First-principles data

HSE06 predicts that Fe3Pt2Si2 in C2/m, monoclinic (remark: doubtful: it relaxed to a cell whose proportions differ from the given one's by over 8%) has a formation enthalpy of -0.44 eV atom⁻¹.
rSCAN gives In4Se3S in P3m1 (remark: doubtful: it includes the strain energy of another functional's geometry) a formation enthalpy of -0.68 eV atom⁻¹.
r2SCAN+rVV10 gives lutetium phosphate in I41/a, tetragonal a formation enthalpy of -3.26 eV atom⁻¹. When LuPO4 (I41/amd) is measured, the formation enthalpy is -1956 kJ/mol (powder, 298.15 K, oxide-melt solution calorimetry).
HSE06 gives CrTi4Ge3 in I4/mcm, tetragonal (remark: doubtful: it includes the strain energy of another functional's geometry) a formation enthalpy of -0.51 eV atom⁻¹.
LDA gives Ga3B2P3Sb2 in R3m, rhombohedral (remark: doubtful: it includes the strain energy of another functional's geometry) a formation enthalpy of 0.03 eV atom⁻¹.
HSE06 gives Fe3Zr2Si in P63/mmc, hexagonal (remark: doubtful: it includes the strain energy of another functional's geometry) a formation enthalpy of -0.37 eV atom⁻¹.
r²SCAN gives NiSr4S6 in R-3c, rhombohedral a formation enthalpy of -1.75 eV atom⁻¹.
MS0 predicts that RuRh8 in I4/mmm (remark: doubtful: it includes the strain energy of another functional's geometry) has a formation enthalpy of 0.00 eV atom⁻¹.
PET-OMAD-S (machine-learned potential) predicts that CuIr8 in I4/mmm, tetragonal has a formation enthalpy of 0.06 eV atom⁻¹.
PBEsol gives ZnV2O6 in C2 a formation enthalpy of -2.19 eV atom⁻¹.
rSCAN gives zircon-type ScVO4 in I41/amd a formation enthalpy of -3.13 eV atom⁻¹.
HSE06 gives Ca2LaIr in Pnma (remark: doubtful: it includes the strain energy of another functional's geometry) a formation enthalpy of -0.38 eV atom⁻¹.
PBEsol predicts that Al4Au3Ca2Si2 in Cmmm, orthorhombic has a formation enthalpy of -0.60 eV atom⁻¹.
HSE06 predicts that NiIr3 in P4/mmm, tetragonal (remark: doubtful: it includes the strain energy of another functional's geometry) has a formation enthalpy of 0.06 eV atom⁻¹.
vdW-DF-cx gives AgPdSc in I4mm, tetragonal (remark: doubtful: it includes the strain energy of another functional's geometry) a formation enthalpy of -0.59 eV atom⁻¹.
r²SCAN predicts that Al3In2P3As2 in Imm2, orthorhombic has a formation enthalpy of -0.55 eV atom⁻¹.
GAM predicts that Cd2Pb8TeS3Se6 in Pm, monoclinic (remark: doubtful: it includes the strain energy of another functional's geometry) has a formation enthalpy of -0.31 eV atom⁻¹.
MACE-MPA-0+D3(BJ) (machine-learned potential) predicts that AgBGeO4 in I-4, tetragonal has a formation enthalpy of -1.70 eV atom⁻¹.
rev-vdW-DF2 predicts that PtNi2Te3SeS2 in P1 has a formation enthalpy of -0.32 eV atom⁻¹.
LDA gives Ni5Pd2 in R-3m, rhombohedral (remark: doubtful: it includes the strain energy of another functional's geometry) a formation enthalpy of 0.10 eV atom⁻¹.
PBEsol predicts that Pb2SrTe2Se in C2, monoclinic has a formation enthalpy of -0.87 eV atom⁻¹.
LDA gives U2CaSrO8 in P2/m, monoclinic (remark: doubtful: it includes the strain energy of another functional's geometry) a formation enthalpy of -3.53 eV atom⁻¹.
AM05 gives Al4NiCo2 in R3m, rhombohedral (remark: doubtful: it includes the strain energy of another functional's geometry) a formation enthalpy of -0.25 eV atom⁻¹.
r2SCAN-L predicts that Sn2NbSe2S4 in C2/m, monoclinic (remark: doubtful: it includes the strain energy of another functional's geometry) has a formation enthalpy of -0.62 eV atom⁻¹.
PBEsol predicts that Zn2Hg3S5 in Cm, monoclinic has a formation enthalpy of -0.42 eV atom⁻¹.
LDA gives PbSnCrHf6 in P-6, hexagonal (remark: doubtful: it includes the strain energy of another functional's geometry) a formation enthalpy of -0.19 eV atom⁻¹.
MACE-MPA-0 (machine-learned potential) predicts that Ru2V3 in P4/mmm, tetragonal has a formation enthalpy of -0.27 eV atom⁻¹.
MACE-MPA-0 (machine-learned potential) gives a sheet of NbW2Mo2S10 in Cm (1 layer) (remark: doubtful: it includes the strain energy of another functional's geometry) a formation enthalpy of -0.88 eV atom⁻¹.
LDA gives GaIn2Mg6 in Immm, orthorhombic (remark: doubtful: it includes the strain energy of another functional's geometry) a formation enthalpy of -0.11 eV atom⁻¹.
r2SCAN+D3(BJ) gives GaIn7Te4Se4 in Pm, monoclinic a formation enthalpy of -0.53 eV atom⁻¹.
PET-OMat-S (machine-learned potential) predicts that Cu10Ni5Co in Cmmm, orthorhombic has a formation enthalpy of 0.05 eV atom⁻¹.
r²SCAN predicts that titanium(IV) nitride in Pnma, orthorhombic has a formation enthalpy of -1.59 eV atom⁻¹.